hexagonal Ru9Mo [P-6m2, #187], -1% (0001) biaxial strain
functional: DFT (PBEsol)
volume: 13.3 Å^3/atom

rhombohedral ordered Cs0.5Na0.5F [R-3m, #166], +1.5% biaxial (0001) strain at constant perpendicular cell length
functional: DFT (PBEsol)
remark: doubtful
directionally averaged hole effective mass (harmonic mean): 2.352 mₑ

orthorhombic sodium germanate (Na2GeO3) [Cmc21, #36], +2.25% (001) biaxial strain
functional: DFT (PBE)
directionally averaged hole effective mass (harmonic mean): 3.366 mₑ
strain energy: 4.376 meV per atom
average of the two in-plane principal stresses (tension taken as positive): 2.224 GPa

WMo [Cmmm], +1.5% biaxial strain in the (010) plane
functional: PET-OMAD-S (machine-learned potential)
remark: without LO-TO splitting
top zone-centre optical mode: 230 cm^-1

Ca4Sc2Mn2O11 [P4/mmm]
functional: HSEsol
remark: not the ground state
calculated bandgap: 1.81 eV

cubic Pt2TiZn [Fm-3m, #225]
functional: DFT (r2SCAN)
ΔEf: -0.82 eV/atom

monoclinic Al6NbTi [C2/m, #12]
functional: rev-vdW-DF2
density of states N(E) averaged over approximately EF ± 0.2 eV: 0.329 states/eV per atom

Ca2CoAsO6 [C2/m]
functional: PBE+U
largest atomic spin magnetic moment: 3.040 μ_B

monoclinic NbTaNa2As4 [C2/m, #12]
functional: PET-OMat-S (machine-learned potential)
remark: doubtful: it relaxed to a cell whose proportions differ from the given one's by over 8%
volume: 20.8 Å^3/atom

zinc-blende BP [F-43m]
functional: GW (G₀W₀@PBE)
calculated Eg (direct): 4.358 eV
measured: BP (F-43m): smallest direct gap 4.25 eV (film, photo- and electroreflectance)

orthorhombic ZrSi2O6 [C222, #21], pressurized to 12 GPa
functional: DFT (PBE)
cell parameter along the b axis: 9.192 angstrom
calculated density: 3.154 g cm⁻³
average distance from each atom to its closest neighbor: 1.648 angstrom
average Zr-site bond length (4 nearest neighbors): 1.945 angstrom

rhombohedral ordered Al0.5Ga0.5F3 [R-3, #148], +2.25% biaxial (0001) strain at constant perpendicular cell length
functional: DFT (PBE)
average distance from each atom to its closest neighbor: 1.843 angstrom
distance from aluminum to the closest atom in its first coordination shell: 1.832 angstrom
first-shell Al bond distance (max.): 1.832 angstrom

TlAu3S2 [C2/m]
functional: DFT-LDA
calculated Eg (direct): 0.552 eV

monoclinic manganese metavanadate (MnV2O6) [C2/m, #12]
functional: hybrid DFT (HSE06)
largest atomic spin magnetic moment: 4.470 μ_B

hexagonal SnTlIn2Ti12 [P-6m2, #187], +1.5% [0001] uniaxial strain
functional: DFT (PBEsol)
density of states N(E) averaged over approximately EF ± 0.4 eV: 1.216 states/eV per atom
strain energy: 2.385 meV per atom
uniaxial stress (tension positive): 2.847 GPa

wurtzite aluminum arsenide
functional: GW (G₀W₀@PBE)
calculated bandgap: 2.37 eV
measured: AlAs (F-43m): band gap 2.16 eV

cubic potassium niobate
functional: HSE06@PBE
calculated Eg (direct): 4.007 eV

orthorhombic VAsBr [Cmmm, #65], pressurized to 4 GPa
functional: MACE-MPA-0 (machine-learned potential)
volume: 21.3 Å^3/atom

NiGe2 [Cmce], -1% biaxial strain in the (001) plane
functional: DFT (r2SCAN)
density of states N(E) averaged over approximately EF ± 0.4 eV: 0.346 states/eV per atom
average of the two in-plane principal stresses (tension taken as positive): -2.433 GPa

rhombohedral CoPtOSe [R3m, #160]
functional: vdW-DF-C09
volume: 13.7 Å^3/atom

monoclinic ordered AlP0.4As0.6 [Cm, #8]
functional: DFT (PBEsol)
average Al-site bond length (4 nearest neighbors): 2.423 angstrom

wurtzite mercury sulfide
functional: DFT (PBE)
remark: doubtful
Voigt–Reuss–Hill shear modulus: 15.05 GPa
aggregate Young's modulus Y (VRH): 41.02 GPa
single-crystal elastic constant C11: 71.65 GPa
single-crystal elastic constant C12: 43.93 GPa
single-crystal elastic constant C13: 34.06 GPa
single-crystal elastic constant C33: 81.81 GPa

LiNbO2 [P63/mmc], -1% biaxial strain in the (11-20) plane
functional: DFT (PBEsol)
directionally averaged hole effective mass (harmonic mean): 0.623 mₑ
strain energy: 2.519 meV per atom
average of the two in-plane principal stresses (tension taken as positive): -3.836 GPa

tetragonal zinc fluoride
functional: DFT (PBE)
ε(0): 8.3